## Hf3SiO8 (space group Immm, No. 71)
PBEsol results
energy of formation: -3.22 eV per atom

## WMoS4 (space group C2/m, No. 12)
HSE06@PBE results
computed smallest direct gap: 2.071 eV
expt.: WMoS4 (alloy, P63/mmc): smallest direct gap 1.85 eV (photoluminescence)

## GaAlO3 (space group R-3), (0001) surface, 17.9 Å film
HSE06@PBE results
computed band gap: 5.30 eV
expt.: GaAlO3 (alloy, R-3c): band gap 6.45 eV (film, XPS energy-loss onset)

## (11-20)-oriented w-boron nitride surface (space group P6_3mc, No. 186), 12.7 Å thick
r2SCAN results
ionization potential: 6.91 eV